Task: estimate the PET-OMat-S (machine-learned potential) result for trigonal MgAu<sub>2</sub>C<sub>2</sub> (P-3m1).
Answer: volume 14 Å³ per atom

Q: What does PET-OMat-S (machine-learned potential) give for trigonal V<sub>2</sub>Te<sub>3</sub> (P-31c)?
A: The volume is 25 Å³ per atom.

Q: What does MACE-MPA-0 (machine-learned potential) give for monoclinic FeCoNi<sub>2</sub> (Cm) (+1% biaxial strain in the (001) plane)?
A: The volume is 11 Å³ per atom.

Task: estimate the MACE-MPA-0 (machine-learned potential) result for hexagonal SnGe (P6<sub>3</sub>mc).
Answer: volume 29 Å³ per atom

Q: What does PET-OMat-S (machine-learned potential) give for monoclinic Ru<sub>2</sub>CoPtSi<sub>8</sub> (P2/m)?
A: The volume is 15 Å³ per atom.

Task: estimate the PBEsol result for Ti2WMoSi4 (Pmm2).
Answer: volume 14 Å³ per atom

Task: estimate the MS2 result for trigonal PtNi<sub>7</sub>Si<sub>4</sub> (P-3m1) (at 5 GPa).
Answer: volume 11 Å³ per atom

Q: What does PBE give for Al8N5P3 (P3m1)?
A: The volume is 14 Å³ per atom.

Q: What does PET-OMAD-S (machine-learned potential) give for rhombohedral Pb<sub>4</sub>SeTe<sub>3</sub> (R3m)?
A: The volume is 42 Å³ per atom.

Q: What does rev-vdW-DF2 give for tetragonal CuGe<sub>2</sub>Pb<sub>3</sub>O<sub>6</sub> (P4mm)?
A: The volume is 17 Å³ per atom.

Task: estimate the PBE+D3(BJ) result for hexagonal TlGaSeTe (P-6m2).
Answer: volume 30 Å³ per atom

Task: estimate the LDA result for Cr3Si-type Nb<sub>3</sub>Sb (-2.4% biaxial strain in the (001) plane).
Answer: volume 17 Å³ per atom
Experimentally, unstrained Nb3Sb (Pm-3n) has a volume of 18.24 Å³/atom (diffraction).

Task: estimate the rev-vdW-DF2 result for orthorhombic Pb<sub>2</sub>SbNbO<sub>6</sub> (Pmm2).
Answer: volume 16 Å³ per atom

Q: What does rev-vdW-DF2 give for InGaAsCl (R3m)?
A: The volume is 29 Å³ per atom.

Q: What does PBEsol give for MgZnNF (P-6m2) (-3% biaxial strain in the (0001) plane)?
A: The volume is 11 Å³ per atom.

Task: estimate the PBE result for InGaAl2O6 (R3).
Answer: volume 10 Å³ per atom